First-principles data

PBEsol predicts that AuCu3Sn4 (space group P-6m2, #187) has an E_f of -0.11 eV atom⁻¹.
r²SCAN+D3(BJ) predicts that beta-BiI (space group C2/m, #12) (+3.6% (100) biaxial strain, out-of-plane dimension fixed) has an electron effective mass m* of 0.20 m₀. Experimentally, BiI (C2/m) has an electron mass of 0.15 m_e (2.6e+18 carriers per cm³, in the basal plane, Shubnikov-de Haas cyclotron mass).
MACE-MPA-0 (machine-learned potential) predicts that Cs4BiVCl12 (space group R-3m, #166) has an E_f of -1.63 eV atom⁻¹.
HSE06 gives TiO2 (space group P3_221, #154) a theoretical lowest direct band-gap energy E_dir of 5.147 eV. In experiments on TiO2 (anatase, I41/amd), the smallest direct gap is 3.5 eV.
LDA predicts that W2MoReS8 (space group P-6m2, #187) has a V/N of 16.9 Å³ per atom.
LAK gives Na2H8AsPO10 (space group Pm, #6) (at 3 gigapascals) (remark: doubtful: the cell isn't fully relaxed) an electron effective mass m* of 0.59 m₀.
PET-OMAD-S+D3(BJ) (machine-learned potential) gives Al4TeSeS2 (space group P3m1, #156) (at 1.5 gigapascals) a V/N of 22.2 Å³ per atom.
r2SCAN predicts that antifluorite Li2Te (space group Fm-3m, #225) (at 1 gigapascals) has a lattice parameter a of 6.423 Å, a density of 3.547 g cm⁻³, a ⟨dNN⟩ of 2.781 Å, a d_min(Li–first shell) of 2.781 Å, a longest Li–neighbour distance in the first coordination sphere of 2.781 Å and a (V − V0)/V0 of -3.503 %. Experiment gives Li2Te (fluorite, Fm-3m) at ambient pressure a = 6.5 Å (X-ray diffraction) and a density of 3.39 g/cm³ (X-ray).
MS2 gives Lu2GaAlO6 (space group R3, #146) an electron effective mass m* of 0.35 m₀.
SevenNet-0 (machine-learned potential) predicts that PdCo (space group P-3m1) (-2% biaxial strain in the (0001) plane) (remark: not the ground state) has a ΔE vs. the undeformed cell of 12.32 meV/atom and a half-trace of the in-plane stress tensor (compression negative) of -7.670 GPa.
PET-OMat-S (machine-learned potential) gives NiFe2 (space group C2/m, #12) (remark: doubtful: it relaxed to a cell whose proportions differ from the given one's by over 8%) a K0 of 160 GPa. Measurements on NiFe2 (alloy, Fm-3m) find a bulk modulus of 101.6 GPa (298 K, adiabatic).
PBE gives Cd2In2O5 (space group P6_3/mmc, #194) a wavenumber of the lowest-lying optical phonon at the Brillouin zone centre (negative if imaginary) of 21.18 cm-1.
CHGNet 0.3.0+D3(BJ) (machine-learned potential) gives GeO2 (space group Pa-3, #205) (at 12 gigapascals) (remark: without LO-TO splitting) a top zone-centre optical mode of 715 cm-1. In experiments on GeO2 (rutile-type, P42/mnm) at ambient pressure, the highest zone-centre phonon is 873 cm⁻¹ (300 K, micro-Raman spectroscopy).
rev-vdW-DF2 gives CuFeOTe (space group P4/nmm, #129) (under biaxial strain of +2.4% in the (001) plane) a lattice parameter a of 3.972 Å, a c-axis length of 9.416 Å, a density of 5.879 g cm⁻³, a ⟨dNN⟩ of 2.310 Å, a d_min(Cu–first shell) of 2.624 Å and a longest Cu–neighbour distance in the first coordination sphere of 2.809 Å.
HSEsol predicts that BaCu2SnSe4 (space group Ama2) (-2% biaxial strain in the (001) plane) has a theoretical lowest direct band-gap energy E_dir of 1.351 eV. As measured, unstrained BaCu2SnSe4 (Ama2) has a band gap of 1.72 eV (powder).
LDA gives ZnSiO3 (space group Ibam, #72) a theoretical bandgap energy of 3.49 eV.
PBEsol predicts that Ag2I3 (space group R-3c, #167) (at 3 gigapascals) has a V/N of 28.3 Å³ per atom.
PBEsol gives TiNbSiGe (space group Pmmm, #47) (ε = +3% along [001], all other strain components zero) a ⟨dNN⟩ of 2.622 Å, a d_min(Ge–first shell) of 2.599 Å and a longest Ge–neighbour distance in the first coordination sphere of 3.041 Å.
MACE-MPA-0 (machine-learned potential) predicts that Nb3Co3GeSi2 (space group P-6) has an E_f of -0.57 eV atom⁻¹.
rSCAN gives Ba2ZrPbO6 (space group P4/mmm, #123) an electron effective mass m* of 0.22 m₀.
r²SCAN+rVV10 predicts that Mg2Tl3As3 (space group P4mm, #99) (remark: doubtful) has a density of states within about 0.2 eV of the Fermi energy of 0.337 states/eV per atom.
PBE+D3(BJ) predicts that NbSnPtS6 (space group Cm, #8) has an E_f of -0.63 eV atom⁻¹.
PET-MAD-S 1.6 (machine-learned potential) gives ZrTi2Zn2Sn2 (space group Fmmm) a shear modulus (VRH average) of 61.17 GPa and a modulus of elasticity (Hill average) of 153.3 GPa.
r²SCAN+rVV10 gives CuInO2 (space group Pna2_1, #33) (remark: doubtful: it includes the strain energy of another functional's geometry) a relative energy vs. the P4mm polymorph of -163.4 meV/atom.